DFT results

Compound & Space group & System & Method & Remark & Result & observed \\
\hline
triclinic titanium hafnium niobium carbide TiHf$_2$NbC$_4$ & P-1, no. 2 & boron atom occupying a carbon lattice site (B$_{C}$) (next to 3 Hf, 1 Nb and 2 Ti), substitution level 1/16 & r²SCAN & - & cell length a 3.207 Å; lattice parameter b 5.551 Å; unit cell dimension c 5.555 Å; mean distance between the dopant and its 6 nearest neighbours 2.296 Å; atomic volume change ΔΩ/Ω$_0$ 0.633 % & - \\
A15 V$_3$Si & Pm-3n, no. 223 & - & WC & doubtful & density of states within about 0.4 eV of the Fermi energy 1.150 states/eV per atom & - \\
BN & P-6m2 & - & r2SCAN+rVV10 & - & V/N 8.8 Å^3/atom & BN (F-43m): volume 5.91 Å³/atom (diffraction) \\
monoclinic CSi$_5$ & C2/m, no. 12 & - & LDA & - & density of states within about 0.4 eV of the Fermi energy 0.084 states/eV per atom & - \\
rhombohedral ordered Ge$_{1.5}$Si$_{1.5}$N$_4$ & R3, no. 146 & neutral germanium vacancy (V$_{Ge}$), 28-atom supercell & GGA-PBEsol & - & net magnetic moment of the simulation cell (spin only) 4 μ_B & - \\
Mg3Zn2O5 & C2/m & (100) surface, 17.3 Å film & rigid-ion Morse (force field) & - & surface energy γ 2.77 J m-2 & - \\
In3TeSeS & Cm & nanosheet, 1-layer slab & r2SCAN+D3(BJ)-ATM & doubtful & ionization energy 6.03 eV & - \\
rhombohedral ordered Sc$_{0.6}$Al$_{0.4}$N & R-3m, no. 166 & - & GGA-PBE & - & cell length a 3.086 Å; unit cell dimension c 37.49 Å & - \\
TaNbCS2 & - & sheet & WC & doubtful: it includes the strain energy of another functional's geometry & alloy formation energy referenced to the corresponding Nb$_2$CS$_2$ and Ta$_2$CS$_2$ sheets -2.244 meV atom⁻¹ & - \\
orthorhombic intermetallic MnFe$_2$Co (010) surface & Imm2, no. 44 & thickness t = 6.0 Å & r²SCAN & - & electron work function 4.76 eV & - \\
wurtzite AlAs (10-10) surface & - & thickness t = 13.8 Å & LAK & doubtful: it includes the strain energy of another functional's geometry & surface energy γ 0.79 J m-2 & - \\
tetragonal intermetallic ZrCd$_2$ & I4/mmm, no. 139 & - & GGA-PBEsol & - & cell length a 3.118 Å; unit cell dimension c 12.63 Å; mass density 8.549 g/cm³; mean nearest-neighbour distance 3.028 Å; shortest interatomic distance 3.007 Å & - \\